| Crystal | Symmetry | experimental value | Theory | Volume per atom [Å^3/atom] |
|---|---|---|---|---|
| In2Al2PAs3 | Amm2, orthorhombic | - | SevenNet-l3i5 (machine-learned potential) | 25.7 |
| MgH2MoO5 | P-1 | volume = 11.79 Å³/atom (diffraction) | PBEsol | 11.7 |